HSE gives neutral V_S in anhydrite III (calcium sulphate) in #180 (36-atom cell) a theoretical widest gap in the density of states around E_F of 3.023 eV, a theoretical ε(lowest unoccupied) − ε(highest occupied) of 2.234 eV, a total magnetization of the cell of 2 Bohr magnetons and a highest spin magnetic moment among all atomic sites of 0.845 Bohr magnetons.
PBE+D3(BJ) predicts that neutral V_Na in AgNaTe in #129 (24-atom cell) has a theoretical widest gap in the density of states around E_F of 0.516 eV and a theoretical ε(lowest unoccupied) − ε(highest occupied) of 0.000 eV.
r²SCAN predicts that BaK3Se2Cl in #123 has a theoretical widest gap in the density of states around E_F of 1.331 eV and a theoretical ε(lowest unoccupied) − ε(highest occupied) of 1.331 eV.
GGA-PBE predicts that W substituting for Nb in Ba3SrNb2O9 in P-3m1 (1 in 4) has a theoretical widest gap in the density of states around E_F of 2.611 eV and a theoretical ε(lowest unoccupied) − ε(highest occupied) of 0.000 eV.
HSE06@PBE predicts that neutral V_Cl in Mg2PCl in #156 (36-atom cell) has a theoretical widest gap in the density of states around E_F of 0.871 eV, a theoretical ε(lowest unoccupied) − ε(highest occupied) of 0.696 eV, a total magnetization of the cell of 1 Bohr magnetons and a highest spin magnetic moment among all atomic sites of 0.050 Bohr magnetons.
r²SCAN predicts that TaK3O8 in #121 has a theoretical widest gap in the density of states around E_F of 3.802 eV and a theoretical ε(lowest unoccupied) − ε(highest occupied) of 3.802 eV.
GGA-PBEsol predicts that a neutral Ga vacancy (site 4 of 5) in Ga5AlN6 in Cm (36-atom cell) has a theoretical widest gap in the density of states around E_F of 1.622 eV and a theoretical ε(lowest unoccupied) − ε(highest occupied) of 0.000 eV.
revPBE predicts that neutral V_F in rutile manganese difluoride (24-atom cell) has a theoretical widest gap in the density of states around E_F of 0.732 eV and a theoretical ε(lowest unoccupied) − ε(highest occupied) of 0.385 eV. In experiments on undoped MnF2 (rutile, P42/mnm), the band gap is 9.0 eV.
r²SCAN gives a neutral Si vacancy in SnSiO4 in Cmmm (24-atom cell) a theoretical widest gap in the density of states around E_F of 2.978 eV and a theoretical ε(lowest unoccupied) − ε(highest occupied) of 0.000 eV.
PBE+D3(BJ) predicts that C_N (site 6 of 8) in SiGe5N8 in #9 (1 in 16) has a theoretical widest gap in the density of states around E_F of 1.512 eV and a theoretical ε(lowest unoccupied) − ε(highest occupied) of 1.107 eV.
HSE predicts that In3P2As in #119 has a theoretical widest gap in the density of states around E_F of 0.941 eV and a theoretical ε(lowest unoccupied) − ε(highest occupied) of 0.941 eV.
r²SCAN predicts that Sn substituting for In in chalcopyrite LiInTe2 in I-42d (1 in 8) (remark: doubtful: the moment doesn't fit the electron count, so bands are partly filled on this k-mesh) has a theoretical widest gap in the density of states around E_F of 0.789 eV and a theoretical ε(lowest unoccupied) − ε(highest occupied) of 0.000 eV. In experiments on undoped LiInTe2 (tetragonal, I-42d), the band gap is 1.5 eV (direct).
HSE predicts that neutral V_O (site 1 of 3) in Cr3LiO8 in #58 (48-atom cell) (remark: not the ground state; doubtful) has a theoretical widest gap in the density of states around E_F of 1.897 eV.
rev-vdW-DF2 predicts that neutral V_In (site 2 of 3) in GaIn3Se4 in #156 (32-atom cell) has a theoretical widest gap in the density of states around E_F of 0.362 eV and a theoretical ε(lowest unoccupied) − ε(highest occupied) of 0.000 eV.
LDA predicts that neutral V_Zn (site 2 of 4) in Zn4S2SeTe in #6 (32-atom cell) has a theoretical widest gap in the density of states around E_F of 1.282 eV and a theoretical ε(lowest unoccupied) − ε(highest occupied) of 0.000 eV.
optB86b-vdW predicts that Si_As in AlAsS2Se2 in #81 (1 in 4) has a theoretical widest gap in the density of states around E_F of 1.102 eV and a theoretical ε(lowest unoccupied) − ε(highest occupied) of 0.000 eV.
GGA-PBE predicts that Hf substituting for Y (site 2 of 3) in Y3ScO6 in R3 (1 in 9) has a theoretical widest gap in the density of states around E_F of 4.364 eV and a theoretical ε(lowest unoccupied) − ε(highest occupied) of 0.000 eV.
HSE06@PBE gives neutral V_Se (site 2 of 3) in Zn2SSe in #156 (36-atom cell) a theoretical widest gap in the density of states around E_F of 2.447 eV and a theoretical ε(lowest unoccupied) − ε(highest occupied) of 2.447 eV.
r²SCAN predicts that Ba2ZrSnO6 in Fm-3m has a theoretical widest gap in the density of states around E_F of 4.320 eV and a theoretical ε(lowest unoccupied) − ε(highest occupied) of 4.320 eV. In experiments on BaZr0.5Sn0.5O3 (alloy, Pm-3m), the band gap is 4.2 eV (UV-vis diffuse reflectance at room temperature).
GGA-PBEsol gives Sn_Ga in Al2GaN3 in #156 (1 in 4) a theoretical widest gap in the density of states around E_F of 2.316 eV and a theoretical ε(lowest unoccupied) − ε(highest occupied) of 0.000 eV. Experiment gives Al2GaN3 (alloy, P63mc) a band gap of 4.87 eV (film, optical transmittance and reflectance).
r²SCAN predicts that a neutral O vacancy (site 6 of 8) in NaV3O8 in P21/m (48-atom cell) has a theoretical widest gap in the density of states around E_F of 1.528 eV and a theoretical ε(lowest unoccupied) − ε(highest occupied) of 0.000 eV.
TASK gives Te_Cl (7-fold site) in LiCs2Cl3 in #11 (1 in 12) a theoretical widest gap in the density of states around E_F of 4.613 eV and a theoretical ε(lowest unoccupied) − ε(highest occupied) of 1.222 eV.
HSE gives Sb_Sn in SnMg2GeO6 in #146 (1 in 4) a theoretical widest gap in the density of states around E_F of 2.330 eV, a theoretical ε(lowest unoccupied) − ε(highest occupied) of 0.586 eV, a total magnetization of the cell of 0.988 Bohr magnetons and a highest spin magnetic moment among all atomic sites of 0.248 Bohr magnetons.
HSE06@PBE gives HgCdMgS3 in #156 a theoretical widest gap in the density of states around E_F of 1.710 eV and a theoretical ε(lowest unoccupied) − ε(highest occupied) of 1.710 eV.